Crystal, Space group, Case, Theory, Remark, Result, expt.
BaFe2PbO6, P4/mmm, -0.8% biaxial strain in the (001) plane, r²SCAN, -, net magnetic moment 0.78 μB per atom, -
half-Heusler LuNiSb, -, -, r²SCAN, -, mean electron effective mass 0.69 electron masses, -
B20 ruthenium monosilicide, -, at 4.5 GPa, GGA-PBEsol, without LO-TO splitting, highest zone-center phonon frequency 459 cm⁻¹, -
1T-hafnium diselenide, -, under uniaxial strain of +0.8% in the [11-20] direction, PET-MAD-S 1.6+D3(BJ) (machine-learned potential), -, lowest optical phonon at the zone centre (negative if imaginary) 111.0 cm⁻¹, -
ordered NaIn0.5Ga0.5, "F-43m, no. 216", -, GGA-PBE, -, density of states within about 0.2 eV of the Fermi level 0.260 states/eV per atom; mean Fermi velocity 7.210 10⁵ m/s; shear modulus (Hill average) 9.47 GPa; Young's modulus (Hill average) 24.95 GPa; elastic constant C11 29.95 GPa; elastic constant C12 19.16 GPa, -
Mn2FePtNi4, "Pmm2, no. 25", (010)-plane biaxial strain: -3%, r²SCAN, -, density of states within about 0.2 eV of the Fermi level 0.591 states/eV per atom; spin polarisation near the Fermi level -36.33 %; largest spin moment on one atom 3.561 μB, -
BaCuTeF, "P4/nmm, no. 129", -, GGA-PBE, -, volume 23.6 Å³ per atom, -
ordered Sn0.5Si0.5O2, "P2_1/c, no. 14", -, GGA-PBEsol, -, volume 9.8 Å³ per atom, -
hexagonal-diamond Ge, P63/mmc, -, PET-OMat-S (machine-learned potential), -, volume 24.0 Å³ per atom, "Ge (Fd-3m): volume = 22.63 Å³/atom (298 K, diffraction)"
bismuth selenide, "C2/c, no. 15", -, PBE+D3(BJ), -, volume 27.7 Å³ per atom, Bi2Se3 (R-3m): volume = 28.38 Å³/atom (diffraction)
CuZnO2, "R-3m, no. 166", at 12 GPa, HSEsol, -, net magnetic moment 0.25 μB per atom, -
TiNbC2, "P4/mmm, no. 123", at 1.5 GPa, GGA-PBE, -, computed band gap 0.00 eV, -
tantalum nitride, "P6_3/mmc, no. 194", -, PBE+SOC, -, density of states within about 0.2 eV of the Fermi level 0.223 states/eV per atom, -
Sn4Pb2Se3Te3, "P2/m, no. 10", at 4 GPa, GGA-PBEsol, -, volume 27.4 Å³ per atom, -
Cd3SeTe2, "P3m1, no. 156", -, vdW-DF-cx, doubtful: it includes the strain energy of another functional's geometry, formation energy -0.38 eV per atom, -
Mn2Fe2Co10NiPd, "I4/mmm, no. 139", (001)-plane biaxial strain: +2%, GGA-PBEsol, -, "density of states within about 0.4 eV of the Fermi level 1.371 states/eV per atom; spin polarisation near the Fermi level -7.25 %; largest spin moment on one atom 2.703 μB; energy relative to the unstrained cell 6.702 meV/atom; mean in-plane stress, positive in tension 4.774 GPa", -
ordered Ga0.5Al0.5P, "P-4m2, no. 115", under uniaxial strain of +1.6% in the [100] direction, SevenNet-0 (machine-learned potential), -, volume 21.0 Å³ per atom, -
molybdenum sulfide selenide, "P-3m1, no. 164", (0001)-plane biaxial strain: -1.6%, GFN1-xTB (tight binding), doubtful: it relaxed to a cell whose proportions differ from the given one's by over 8%, "hole mass (harmonic mean over directions) 1.445 m_e; energy relative to the unstrained cell 5.299 meV/atom; mean in-plane stress, positive in tension -2.868 GPa", -
Ni2GaAl2, "P3m1, no. 156", -, MACE-MPA-0 (machine-learned potential), -, formation energy -0.54 eV per atom, -
RuPdSi4, "R-3m, no. 166", -, PET-OMat-S (machine-learned potential), -, lowest optical phonon at the zone centre (negative if imaginary) 59.31 cm⁻¹, -
Y2ScInN4, R3m, +2.4% biaxial strain in the (11-20) plane, GGA-PBEsol, -, mean electron effective mass 0.34 electron masses, -
Ca2SrTi3O9, "Amm2, no. 38", -, GGA-PBE, doubtful: it includes the strain energy of another functional's geometry, formation energy -3.08 eV per atom, -
AgNaCl2, R-3m, -, rSCAN, -, computed band gap 3.11 eV, -
KBiTe2, "R-3m, no. 166", in the unit cell of TlBiTe2, GGA-PBE, -, shear modulus (Hill average) 16.21 GPa; Young's modulus (Hill average) 41.37 GPa; elastic constant C11 55.93 GPa; elastic constant C12 15.94 GPa; elastic constant C13 23.04 GPa, -